Calculated properties

Cu₂GeS₂Se in Imm2, no. 44, (001) in-plane biaxial strain of +1% / HSE06 (remark: doubtful) / calculated electronic band gap: 0.70 eV
SrNiBr₆ in R-3m, no. 166, constrained to the RaNiBr₆ lattice / PBEsol+DMFT / max. long-lived d moment (PM state): 0.058 μB / maximum equal-time d-shell moment: 1.072 μB / effective mass enhancement: 1.096
MoCo₂ in Immm, no. 71 / RPA@PBEsol (remark: doubtful: it includes the strain energy of another functional's geometry) / ΔEf: 0.13 eV/atom
CaCo2P2 in I4/mmm / HSE06 (remark: without LO-TO splitting) / highest phonon wavenumber at q = 0 (without LO–TO splitting): 366 cm-1
CaMg2P2O8 in R-3 / HSE06 / calculated smallest valence-to-conduction band gap at the same k-point: 7.409 eV
Ag₃CeBi₂ in P-3m1, no. 164 / HSE06 / ΔEf: -0.51 eV/atom
L10 CoPt in P4/mmm, +1% uniaxial strain along [001] / HSE06 / net magnetic moment μ: 1.27 μB per atom; vs measured: unstrained CoPt (P4/mmm): net moment 1.2 μB/atom
Ca₂Ag₃Ga in Cm, no. 8 / PBEsol / mean density of states in a window of roughly ±0.2 eV centred on EF: 0.548 states/eV per atom / Voigt–Reuss–Hill shear modulus: 18.73 GPa / VRH-averaged elastic modulus E: 50.80 GPa / orientationally averaged unscreened plasma frequency: 4.003 eV / ρ0λ averaged over transport directions: 15.95 10⁻¹⁶ Ω m² / Voigt-Reuss-Hill Poisson ratio ν_VRH: 0.356
CaCu5-type SrPt₅, (10-10) in-plane biaxial strain of -2.4% / TASK / mean density of states in a window of roughly ±0.2 eV centred on EF: 0.494 states/eV per atom
NbIrGa in P-62m, no. 189 / vdW-DF-C09 / mean density of states in a window of roughly ±0.2 eV centred on EF: 0.383 states/eV per atom
TaAuAl in I4mm, no. 107 / r2SCAN / mean density of states in a window of roughly ±0.2 eV centred on EF: 0.504 states/eV per atom / average electron speed at the Fermi level: 4.321 10⁵ m/s / orientationally averaged unscreened plasma frequency: 4.336 eV / ħω_p,ab: 4.802 eV / ħω_p,c: 3.206 eV / ρ0λ averaged over transport directions: 13.02 10⁻¹⁶ Ω m²
CaAuHg₃ in I4mm, no. 107 / SOGGA11 / mean atomic volume: 25.6 Å³/atom